Cs4Au6S5 in P31m, +4.5% biaxial strain in the (0001) plane; HSE06 hybrid DFT; calculated E_g (direct) 3.182 eV
PbSiP2 in R3m; PBE+D3(BJ) (remark: doubtful: the gap is so narrow that the bands may be crossed or inverted); calculated E_g (direct) 0.882 eV
ScPb2NbO6 in Pmm2, no. 25; HSEsol; calculated E_g (direct) 3.470 eV; vs experiment: ScPb2NbO6 (alloy, Pm-3m): band gap 3.2 eV (optical absorption edge)
CdZn3SSe3 in R3m, no. 160; GW (G₀W₀@PBEsol); calculated E_g (direct) 1.976 eV
KBaSnNbO6 in F-43m, no. 216; r2SCAN meta-GGA; calculated E_g (direct) 3.878 eV
Ba2ZrPbO6 in P4/mmm, no. 123; DFT-LDA; calculated E_g (direct) 1.452 eV
Al2PAs in R3m, +0.5% uniaxial strain along [0001]; HSE06@PBE; calculated E_g (direct) 2.995 eV
Bi4Se3Te3, two-dimensional (2D) nanosheet; HSE06 hybrid DFT; calculated E_g (direct) 1.662 eV
cubic SrF2 in Fm-3m, -2.25% biaxial strain in the (001) plane; GW (G₀W₀@PBE); calculated E_g (direct) 10.42 eV
W3TeO12 in Amm2, no. 38; HSE06@PBE (remark: doubtful: the step to a band edge, which was taken from another method's bands, may not hold here); calculated E_g (direct) 3.036 eV
P2O3 in Fd-3m; rev-vdW-DF2; calculated E_g (direct) 4.154 eV
ZrTiO4 in Cmmm; HSE06 hybrid DFT; calculated E_g (direct) 3.798 eV; vs experiment: ZrTiO4 (alloy, Pbcn): band gap 3.65 eV (diffuse reflectance at room temperature)
BN in P-6m2, at 1 GPa; GW (G₀W₀@PBE); calculated E_g (direct) 6.021 eV; vs experiment: BN (hexagonal (layered), P63/mmc): smallest direct gap 6.42 eV (film, 300 K, photocurrent excitation spectroscopy)
In3GaPAs3 in R3m, no. 160, uniaxial strain ε = +3% along [11-20]; LAK; calculated E_g (direct) 0.271 eV
HfWO5 in Pm, no. 6, uniaxial strain ε = +2.25% along [100]; DFT-LDA; calculated E_g (direct) 1.066 eV
Ba2OS in R-3m, no. 166; HSE06@PBE; calculated E_g (direct) 3.175 eV
K2SeBr6 in Fm-3m, no. 225; r2SCAN meta-GGA; calculated E_g (direct) 2.249 eV
AlGa5P6 in Cm; PBE+D3(BJ); calculated E_g (direct) 1.701 eV
SnO in Pmn2_1, no. 31, uniaxial strain ε = +1% along [001]; PBE0@PBE; calculated E_g (direct) 3.202 eV; vs experiment: unstrained SnO (P4/nmm): smallest direct gap 2.27 eV
W3MoO12 in P4; GGA-PBE; calculated E_g (direct) 0.707 eV
alpha-B6O, uniaxial ε_[0001] = -4.5%, ε_⊥ = 0; SCAN; calculated E_g (direct) 2.248 eV
WMo3S8 in Cm, no. 8, uniaxial ε_[010] = +2%, ε_⊥ = 0; vdW-DF-cx; calculated E_g (direct) 1.275 eV
MoSeTe, two-dimensional (2D) nanosheet, in-plane ε_xx = ε_yy = -2.4%; DFT-LDA; calculated E_g (direct) 1.610 eV
rutile GeO2 in P42/mnm; GW (G₀W₀@PBE); calculated E_g (direct) 3.332 eV; vs experiment: band gap 4.68 eV (rutile)
paraelectric LiNbO3, uniaxial strain ε = +3% along [1-100]; HSE06@PBE; calculated E_g (direct) 4.506 eV; vs experiment: unstrained LiNbO3 (R3c): smallest direct gap 3.9 eV (single crystal, 298 K, direct transition)
In4Ga3AlN8 in Pm, no. 6, [001], [010] shear strain component = +1.5%; r2SCAN+D3(BJ); calculated E_g (direct) 0.733 eV
calcite (CaCO3), [1-100], [0001] shear strain component = +2.25%; GGA-PBEsol; calculated E_g (direct) 5.112 eV
Ba2LaPO6 in Fm-3m, no. 225; GGA-PBEsol; calculated E_g (direct) 4.127 eV
GeSi3 in P3m1, no. 156, pressure: 8 GPa; GGA-PBEsol (remark: doubtful: the gap is so narrow that the bands may be crossed or inverted); calculated E_g (direct) 0.847 eV
GeSi7 in P-4m2, no. 115; r2SCAN meta-GGA; calculated E_g (direct) 0.868 eV
Li2InGaO4 in C2/m, no. 12; r2SCAN+D3(BJ)-ATM; calculated E_g (direct) 3.831 eV
TlCl in Fm-3m, no. 225, uniaxial strain ε = +1.5% along [001]; GW (G₀W₀@PBE); calculated E_g (direct) 3.983 eV; vs experiment: unstrained TlCl (Pm-3m): smallest direct gap 3.42 eV